First-principles data

DFT-PBE gives MgCu2-type GdAl₂ an a of 7.914 Å. Experiment gives it a = 7.903 Å (MgCu2 type (C15), X-ray diffraction).
DFT (LDA) predicts that monoclinic tungsten trioxide (No. 14) has a formation energy from the elements of -2.5 eV/atom. Measurements on it find a formation enthalpy of -840 kJ/mol (yellow, 298 K).
optB88-vdW predicts that zinc-blende GaP (F-43m) has an average volume per atom of 21 Å³ per atom. Experimentally, it has a volume of 20.24 Å³/atom (diffraction).
r²SCAN+D4 predicts that monoclinic In2 Na2 S6 Si1 (No. 9) has an average volume per atom of 25 Å³ per atom. In the lab, it shows a volume of 24.43 Å³/atom (293 K, diffraction).
r²SCANh gives cubic ytterbium titanate (Yb₂Ti₂O₇) (No. 227) a C33 of 386 GPa, a C44 of 108 GPa and a C66 of 108 GPa.
r²SCAN+D3 gives manganese aluminate spinel (remark: D3 may have made this false) a modulus of elasticity in shear (isotropic) of 82.4 GPa, a Young's modulus of a randomly oriented polycrystal of 218 GPa, an effective isotropic Poisson ratio of 0.322, a C11 of 281 GPa, a C12 of 166 GPa and a C13 of 166 GPa. Measurements on MnAl2O4 (Fd-3m) find a shear modulus of 88.7 GPa (single crystal, Brillouin scattering), a C11 of 271.3 GPa (single crystal, Brillouin scattering) and a C12 of 164.8 GPa (single crystal, Brillouin scattering).
revPBE+D3 gives hexagonal Pb3 Sc5 (No. 193) an average volume per atom of 23 Å³ per atom. Experiment gives it a volume of 23.90 Å³/atom (diffraction).
r²SCAN+D4 predicts that alpha-ThSi2-type LaSi2 (I41/amd) has an a of 4.359 Å and a c of 13.650 Å. In the lab, LaSi2 (I41/amd) shows a = 4.322, c = 13.86 Å (α-ThSi2 type).